First-principles data

Within r²SCAN, Ag$_{2}$CdSiS$_{2}$Se$_{2}$(110) surface (Fmm2) (11.3 Å film) is found to have a surface energy of 0.60 J/m^2.

A sheet of VTe4 was studied in GGA-PBEsol, where its WF equals 4.90 eV.

MgHg$_{2}$Zn$_{2}$Se$_{5}$(100) surface (I-4m2) (4.2 Å film) was studied in r2SCAN+D4, where its CBM depth below vacuum equals 3.79 eV.

A neutral missing Se atom (V$_\text{Se}$) in Pb$_{2}$SnSe$_{2}$Te (P-3m1) (24-atom cell, from the pure elements) was studied in GGA-PBEsol, where its energy of formation equals 2.09 eV.

Within HSE, a neutral Ta-on-Al antisite (Ta$_\text{Al}$) in Ta$_{2}$Ir$_{2}$AlSb (Fdd2) (24-atom cell, from the pure elements) (remark: doubtful: it includes the strain energy of another functional's geometry) is found to have an energy of formation of 3.52 eV.

O substituting for N in Y2ScAlN4 (I-4) (6.25% O) was studied in DFT-LDA (remark: doubtful), where its total spin moment per cell equals 0.116 Bohr magnetons and its maximum local spin moment equals 0.004 Bohr magnetons.

Within HSE, Mn$_{2}$Co$_{8}$AlIn$_{5}$ (P2/m) (remark: doubtful: it includes the strain energy of another functional's geometry) is found to have an E$_{f}$ of -0.02 eV per atom.

Within DFT-LDA, Ag$_{2}$CuSnTe$_{4}$(100) surface (I-42m) (15.3 Å film) is found to have a density of states within about 0.2 eV of the Fermi energy of 0.417 states/eV per atom.

Within r2SCAN+D3(BJ), Br substituting for S (Br$_\text{S}$) (site 4 of 4) in TaPt$_{3}$S$_{4}$Se$_{4}$ (P3m1) (1 in 12) is found to have a lattice parameter a of 3.601 angstrom, a unit-cell edge length c of 22.02 angstrom, a mean distance between the dopant and its 3 nearest neighbours of 2.840 angstrom and a volume change per atom of 0.906 %.

Within PBEsol+D3, the (10-10) surface of Rb2NaP (P63/mmc) (18.2 Å film) is found to have a WF of 2.27 eV.

Sn substituting for As in RbK2Cu3As2 (R-3m) (1 in 8) was studied in GGA-PBEsol, where its substitutional energy equals 1.85 eV.

Within r2SCAN+rVV10, Fe substituting for Mn (Fe$_\text{Mn}$) in Ge$_{2}$MnSe$_{4}$ (R-3m) (1 in 4) is found to have a density of states within about 0.4 eV of the Fermi energy of 0.344 states/eV per atom, a DOS spin polarization near E$_{F}$ of 29.99 %, a total spin moment per cell of 14.26 Bohr magnetons and a maximum local spin moment of 3.939 Bohr magnetons.

Within r2SCAN+rVV10, Bi substituting for Ni (Bi$_\text{Ni}$) in wolframite NiWO$_{4}$ (1 in 4) (remark: not the ground state) is found to have a total spin moment per cell of 5 Bohr magnetons and a maximum local spin moment of 1.607 Bohr magnetons.

gamma-Ag2WO4 (Fd-3m) was studied in HSE, where its calculated VBM–CBM gap equals 3.34 eV. As measured, it has a band gap of 3.21 eV (powder, diffuse reflectance).

Within HSE12s, AgCdInSe$_{3}$(010) surface (Cm) (6.4 Å film) is found to have a CBM depth below vacuum of 4.08 eV.

Within MS-PBEl, PtBiSe(001) surface (P2$_{1}$3) (6.4 Å film) is found to have a CBM depth below vacuum of 4.19 eV.

A neutral S vacancy (site 4 of 6) in Cd5ZnS6 (Pm) (24-atom cell, from the pure elements) was studied in HSE (remark: doubtful: it includes the strain energy of another functional's geometry), where its energy of formation equals 3.10 eV.

A (111) film of CoPt3 (about 11 Å thick, with Zn for the outermost Co) was studied in r²SCAN, where its WF equals 5.19 eV.

Within optB88-vdW, Zr substituting for Ta (Zr$_\text{Ta}$) in Ta$_{2}$AlC MAX phase (25% Zr) is found to have a density of states within about 0.4 eV of the Fermi energy of 0.346 states/eV per atom.

Within DSH, a neutral missing Te atom (V$_\text{Te}$) (site 1 of 4) in W$_{2}$MoSe$_{2}$Te$_{4}$ (P3m1) (36-atom cell) is found to have a calculated widest band gap in the vicinity of the Fermi level of 0.695 eV and a calculated E$_{gap}$ (HOMO-LUMO) of 0.695 eV.

Within GAM, LaZn$_{2}$In(001) surface (Pmma) (15.3 Å film) (remark: doubtful: it includes the strain energy of another functional's geometry) is found to have a surface energy of 0.64 J/m^2.

Within r2SCAN+D3(BJ)-ATM, Rh$_{2}$AgGa$_{2}$(100) surface (P4/mbm) (14.2 Å film) is found to have a WF of 4.47 eV.

Within r²SCAN, Si substituting for Ga (Si$_\text{Ga}$) (site 2 of 5) in In$_{3}$Ga$_{5}$P$_{8}$ (Cm) (1 in 15) (remark: doubtful: the moment doesn't fit the electron count, so bands are partly filled on this k-mesh) is found to have a total spin moment per cell of 0.556 Bohr magnetons and a maximum local spin moment of 0.042 Bohr magnetons.

Fe$_{2}$Pd$_{9}$Bi (P4/mmm) was studied in WC, where its density of states within about 0.4 eV of the Fermi energy equals 0.858 states/eV per atom, its DOS spin polarization near E$_{F}$ equals -41.28 % and its maximum local spin moment equals 3.436 Bohr magnetons.

Tl$_{2}$GeF$_{6}$(11-20) surface (P-3m1) (11.6 Å film) was studied in HSE12, where its calculated VBM–CBM gap equals 6.26 eV.

LaFe(11-20) surface (R-3m) (7.9 Å film) was studied in HSEsol (remark: doubtful), where its WF equals 2.93 eV.

Mn$_{2}$Zn$_{5}$(001) surface (C2/c) (10.2 Å film) was studied in HISS (remark: not the ground state), where its net spin moment equals 1.24 μB/atom.

Cr$_{2}$AlC(11-20) surface (R-3m) (7.0 Å film) was studied in GGA-PBEsol, where its net spin moment equals 0.71 μB/atom.

Ba$_{2}$YPd$_{3}$Sb$_{4}$ (C222) was studied in N12, where its density of states within about 0.4 eV of the Fermi energy equals 0.410 states/eV per atom.

Within r²SCAN, a neutral missing Zn atom (V$_\text{Zn}$) in Cd$_{2}$HgZnS$_{4}$ (P1) (32-atom cell, from the pure elements) is found to have an energy of formation of 4.43 eV.

Within MACE-MPA-0 (machine-learned potential), Cr3FeCo8 (Cm) is found to have a bulk modulus B of 220 GPa.

Within r2SCAN+rVV10, TiNiC (P-62m) is found to have a density of states within about 0.4 eV of the Fermi energy of 0.476 states/eV per atom.